Task: estimate the MS2 result for NbPb2TiO6 (space group Pmm2).
Answer: formation enthalpy -2.3 eV/atom

Task: estimate the PBE result for PtS (space group P42/mmc).
Answer: calculated min. direct gap 0.481 eV
When it is measured, the band gap is 0.64 eV (thermal gap).

Task: estimate the optB88-vdW result for Pd3CoGe2Si2 (space group Pm) (pressurized to 3 GPa).
Answer: density of electronic states g(E) within roughly 0.2 eV on either side of the Fermi level 0.307 states/eV per atom

Q: What does PBEsol give for Pb3Ag (space group I4/mmm) (+1.5% (100) biaxial strain)?
A: The cell volume per atom is 27 Å³/atom.

Task: estimate the PET-OMat-S (machine-learned potential) result for Sn2PtPd (space group Pmn21) (shear strain of +3% between the [010] and [100] directions).
Answer: E_strain 3.581 meV atom⁻¹ and shear component of the stress tensor 1.917 GPa

Q: What does PET-OMAD-S (machine-learned potential) give for In5AgSe8 (space group F-43m)?
A: The cell volume per atom is 26 Å³/atom.
When In5AgSe8 (P-42m) is measured, the volume is 27.86 Å³/atom (diffraction).

Task: estimate the PBEsol result for ZnSiO3 (space group R32) (-1% biaxial strain in the (0001) plane).
Answer: lattice parameter a 4.867 angstrom, c-axis lattice parameter 12.85 angstrom, theoretical density 5.348 g/cm^3, avg. NN distance r_NN 1.830 angstrom, minimum first-shell coordination distance d_min of O 1.781 angstrom and distance from oxygen to the furthest atom in its first coordination sphere 1.935 angstrom
In the lab, unstrained ZnSiO3 (amorphous) shows a density of 3.86 g/cm³ (glass).

Task: estimate the PBE result for Sn3MoS8 (space group R-3m) (+2% biaxial strain in (0001), no Poisson relaxation).
Answer: avg. NN distance r_NN 2.520 angstrom, minimum first-shell coordination distance d_min of Sn 2.634 angstrom and distance from tin to the furthest atom in its first coordination sphere 2.652 angstrom

Q: What does LDA give for SnGe3 (space group P-4m2) (-1% biaxial strain in the (100) plane)?
A: The density of electronic states g(E) within roughly 0.2 eV on either side of the Fermi level is 0.031 states/eV per atom, the E_strain is 2.074 meV atom⁻¹ and the mean biaxial stress (tension positive) is -1.389 GPa.

Q: What does LDA give for 8H-ZnS (space group P63mc) (-1% biaxial strain in the (10-10) plane)?
A: The average electron effective mass is 0.16 m_e.
Measurements on unstrained ZnS (hexagonal (C6v)) find an electron mass of 0.28 m_e (single crystal).

Q: What does r2SCAN give for shandite (Pb2Ni3S2) (+1.5% (0001) biaxial strain)?
A: The cell volume per atom is 18 Å³/atom.
As measured, unstrained Pb2Ni3S2 (R-3m) has a volume of 17.51 Å³/atom (diffraction).

Q: What does PBEsol give for Sc4InN5 (space group Immm)?
A: The distance from nitrogen to the furthest atom in its first coordination sphere is 2.321 angstrom.

Task: estimate the MACE-MPA-0 (machine-learned potential) result for B3InP4 (space group P-4m2).
Answer: cell volume per atom 14 Å³/atom

Task: estimate the HSE06@PBE result for MgSiP2 (magnesium silicon diphosphide) (space group Pna21).
Answer: calculated energy band gap 2.6 eV
Experimentally, MgSiP2 (chalcopyrite, I-42d) has a band gap of 2.34 eV (UV-vis-NIR transmittance).

Q: What does SevenNet-0 (machine-learned potential) give for hexagonal diamond Si (space group P63/mmc) (+3.6% biaxial strain in the (0001) plane, other dimensions held) (remark: without LO-TO splitting)?
A: The maximum zone-center phonon frequency (no LO-TO splitting) is 392 cm-1.
Experimentally, unstrained Si (4-layer polytype, P63/mmc) has a highest zone-centre phonon of 516 cm⁻¹ (powder, Raman at room temperature).

Task: estimate the r2SCAN result for WTaN2 (space group P3m1) (uniaxially strained by +2% along [0001], zero transverse strain).
Answer: avg. NN distance r_NN 1.993 angstrom, minimum first-shell coordination distance d_min of Ta 2.001 angstrom and distance from tantalum to the furthest atom in its first coordination sphere 2.094 angstrom

Q: What does PBE give for SiC7 (space group P-43m) (-1% (001) biaxial strain)?
A: The lowest optical phonon frequency at Γ (imaginary shown as negative) is 526.4 cm-1 and the mean electronic dielectric constant ε_∞ is 6.483.

Q: What does r2SCAN+D3(BJ) give for Nb2BiTaLi4O12 (space group R3) (ε_[0001] = +3%, uniaxial) (remark: doubtful)?
A: The hole effective mass m_h* harmonically averaged over directions is 1.925 m_e.

Task: estimate the mBJ result for Zn2SnSiO6 (space group R3) (remark: doubtful).
Answer: hole effective mass m_h* harmonically averaged over directions 2.485 m_e

Q: What does vdW-DF give for Ti2PbSrO6 (space group P4/mmm)?
A: The calculated min. direct gap is 2.063 eV.

Q: What does HSE06@PBE give for MoSTe (space group P63mc)?
A: The calculated min. direct gap is 1.858 eV.

Q: What does PBE give for InF3 (indium trifluoride) (space group Pm-3m) (-1% (110) biaxial strain)?
A: The E_strain is 1.912 meV atom⁻¹ and the mean biaxial stress (tension positive) is -1.383 GPa.

Q: What does PBEsol give for In5GaAs2P4 (space group P1) (-1% uniaxial strain along [010])?
A: The lattice parameter a is 6.812 angstrom, the lattice constant b is 7.102 angstrom, the c-axis lattice parameter is 7.177 angstrom, the theoretical density is 5.045 g/cm^3, the avg. NN distance r_NN is 2.477 angstrom and the minimum first-shell coordination distance d_min of P is 2.364 angstrom.

Q: What does PET-OMat-S (machine-learned potential) give for GeHf3C3Sn (space group P3m1) (remark: without LO-TO splitting)?
A: The maximum zone-center phonon frequency (no LO-TO splitting) is 676 cm-1.

Q: What does PBEsol give for ordered CuCl0.6Br0.4 (space group Immm)?
A: The calculated energy band gap is 0.2 eV.

Task: estimate the PET-OMat-S (machine-learned potential) result for FeCoB2 (space group Pmn21) (+3% biaxial strain in the (001) plane).
Answer: cell volume per atom 8 Å³/atom

Task: estimate the PBE+U result for Ni4EuGe2 (space group P42/mnm).
Answer: maximum atom-resolved spin moment 6.670 μB

Q: What does PBEsol give for ErVO4 (erbium vanadate) (space group I-4m2)?
A: The formation enthalpy is -2.7 eV/atom.

Task: estimate the PBEsol result for CuCs3O (space group P63/mmc) (ε_[1-100] = +1%, uniaxial).
Answer: E_strain 0.107 meV atom⁻¹

Task: estimate the PBEsol result for WZrN2 (space group P-6m2) (pressurized to 4 GPa).
Answer: cell volume per atom 11 Å³/atom

Task: estimate the PBE result for NbTaLi2O6 (space group R3) (+1.5% biaxial strain in (0001), no Poisson relaxation) (remark: doubtful).
Answer: average electron effective mass 2.99 m_e

Q: What does HSE06@PBE give for Lu2O3 (space group R-3c)?
A: The calculated min. direct gap is 6.255 eV.
Measurements on Lu2O3 (Ia-3) find a band gap of 5.5 eV.